Formula	Symmetry	System	Theory	Remark	Mean atomic volume [Å^3/atom]	observed
SrCu₂PbSe₄	Ama2, #40	-	PET-OMAD-S (machine-learned potential)	-	24.4	-
MnP-type CrP	-	-	GGA-PBEsol	-	11.7	volume 12.47 Å³/atom (diffraction)
Ta₃Co₈Al	R3m, #160	-	GGA-PBEsol	-	12.0	-
monoclinic WO₃	P2₁/c, #14	-	PET-OMat-S (machine-learned potential)	doubtful: the cell isn't fully relaxed	14.3	volume 13.24 Å³/atom (diffraction)
Ni₈GeSi₇	Pm, #6	+1.5% strain applied along the [100] axis	SevenNet-0 (machine-learned potential)	-	12.4	-
Mg3ZnO4	R-3m	-0.5% uniaxial strain along [0001]	GGA-PBE	-	9.7	-
AlCl₃	C2/m, #12	-0.5% strain applied along the [010] axis	PBE+D3(BJ)	-	22.3	unstrained AlCl3 (C2/m): volume 22.09 Å³/atom (diffraction)
wurtzite-derived orthorhombic ZnSnN₂	Pna2₁, #33	-	LAK	-	13.9	-